First-principles data

| Compound | Space group | Method | Remark | Cell volume per atom [A^3/atom] | experiment |
|---|---|---|---|---|---|
| Fe3CoNi6 | P21/m | MEAM (force field) | - | 11.3 | - |
| Y2S2Se | Immm | DFT-HSE06 | - | 27.6 | - |
| double perovskite NaBa2O6I | - | DFT-r2SCAN | - | 14.5 | - |
| LaLu3Co2Sn5 | Cm | DFT-PBEsol | - | 22.4 | - |
| Sr3LiIn2 | P2/m | DFT-r2SCAN | - | 34.4 | - |
| Pb3SnTeSSe2 | C2/m | DFT-PBEsol | - | 28.4 | - |
| lanthanum copper selenide (La6CuSe5) | C2/m | DFT-PBEsol | - | 27.2 | - |
| molybdenum cobalt nickel silicide (Mo2CoNi3Si6) | Pm | DFT-PBEsol | - | 13.5 | - |
| calcium magnesium selenide (CaMg5Se6) | P31m | PET-MAD-S 1.6 (machine-learned potential) | - | 27.6 | - |
| CuHg2BS4 | C2 | PET-MAD-S 1.6+D3(BJ) (machine-learned potential) | - | 18.9 | - |
| tin zinc mercury sulfide (SnZn2HgS4) | P-42m | DFT-r2SCAN | - | 24.2 | - |
| cadmium selenide (CdSe) | P4_2/mnm | DFT-HSE06 | - | 30.5 | CdSe (P63mc): volume 28.05 Å³/atom (diffraction) |
| intermetallic Ni2Cu2Al3 | I4mm | PET-OMat-S (machine-learned potential) | - | 12.4 | - |
| In3AlGa2As3Sb3 | P31m | vdW-DF2 | - | 32.9 | - |
| BaMn2Bi2 | I4/mmm | DFT-PBEsol | not the ground state | 27.2 | - |
| tantalum niobium germanide (Ta2NbGe2) | P4/mbm | SevenNet-0 (machine-learned potential) | - | 17.1 | - |
| ordered Rb0.5K0.5BiO2 | C2 | DFT-r2SCAN | - | 20.3 | - |
| Y6PtZn5 | Cmmm | DFT-r2SCAN | - | 22.3 | - |
| manganese cobalt germanide (Mn6CoGe) | C2/m | DFT-r2SCAN | doubtful | 12.6 | - |
| Ra2GeO4 | I4/mmm | r2SCAN+D3(BJ) | - | 15.8 | - |
| MgCd2Y3Au2Ag | Amm2 | DFT-PBEsol | - | 22.0 | - |
| intermetallic Pt3Au2Cu4 | C2/m | DFT-PBEsol | - | 13.9 | - |
| Li3PS3O | Cm | MACE-MPA-0 (machine-learned potential) | - | 17.5 | - |
| Li4BaBi2 | C2/m | PET-OMAD-S+D3(BJ) (machine-learned potential) | - | 23.5 | - |